Simulation summary

crystal & space group & method & remark & result & lab value \\
\hline
Cs$_{2}$Pt$_{3}$Se$_{4}$ & #69 & r²SCAN+rVV10 & - & cell volume per atom 28.5 Å^3/atom & - \\
Be$_{2}$CoCrO$_{4}$ & #166 & r²SCAN+U & - & enthalpy of formation -2.29 eV atom⁻¹ & - \\
LuMnCo4 & F-43m & r²SCAN & - & largest atom-resolved magnetic moment 3.89 Bohr magnetons; J$_{s}$ 1.45 T; spin polarization ratio at the Fermi energy (absolute value) 77 %; energy of the lowest non-ferromagnetic order relative to the ferromagnetic state 107 meV per magnetic atom & - \\
low-temperature CrI$_{3}$ & - & r²SCAN+rVV10 & - & enthalpy of formation -0.65 eV atom⁻¹ & formation enthalpy = -205 kJ/mol (trigonal) \\
CsGaSn$_{2}$S$_{6}$ & #1 & r²SCAN & - & net magnetic moment μ 0.00 Bohr magnetons per atom & - \\
Na$_{3}$H$_{5}$O$_{2}$(SO$_{4}$)$_{2}$ & #2 & GGA-PBE & - & enthalpy of formation -1.44 eV atom⁻¹ & - \\
MnVOF$_{3}$ & #7 & r²SCAN+rVV10 & - & cell volume per atom 11.6 Å^3/atom & - \\
BaPr$_{2}$PdO$_{5}$ & #127 & GGA-PBE & 4f moments left out & net magnetic moment μ 0.00 Bohr magnetons per atom & - \\
NaLa$_{3}$SnS$_{3}$ & #221 & HSE06 & - & computed band-gap energy 0.00 eV & - \\
RbPaSe$_{3}$ & #62 & r²SCAN+rVV10 & - & cell volume per atom 31.9 Å^3/atom & - \\
Cs2PdBiP & Ama2 & r²SCAN & - & enthalpy of formation -0.55 eV atom⁻¹ & - \\
Ba2CuHgO4 & P4/mmm & HSE06 & - & largest atom-resolved magnetic moment 0.66 Bohr magnetons; J$_{s}$ 0.00 T & - \\
V$_{5}$Si$_{3}$B & #193 & GGA-PBE & - & enthalpy of formation -0.65 eV atom⁻¹ & - \\
YTh2SiN5 & P4/ncc & G₀W₀@r²SCAN, before the exciton & - & computed G₀W₀ quasiparticle gap (excitonic effects neglected) 2.99 eV & - \\
MgAlSiN$_{3}$ & #4 & HSE06 & - & computed smallest direct gap 5.82 eV; volumetric mass density 3.20 g cm⁻³; formation energy ΔE$_{cp}$ relative to the most competing phases 1 meV atom⁻¹ & - \\
Ba2YReO6 & Fm-3m & r²SCAN & - & largest atom-resolved magnetic moment 0.86 Bohr magnetons; J$_{s}$ 0.00 T; spin polarization ratio at the Fermi energy (absolute value) 0.0 %; energy of the lowest non-ferromagnetic order relative to the ferromagnetic state -5 meV per magnetic atom & ordered moment = 0.47 μB (powder, for Re, 6 K, elastic neutron scattering) \\